MACE-MPA-0 (machine-learned potential) gives dolomite CaMgC2O6 (R-3) a cell volume per atom of 11 Å³ per atom. When CaMgC2O6 (R-3) is measured, the volume is 10.69 Å³/atom (diffraction). SevenNet-l3i5 (machine-learned potential) gives monoclinic CoGe a cell volume per atom of 13 Å³ per atom.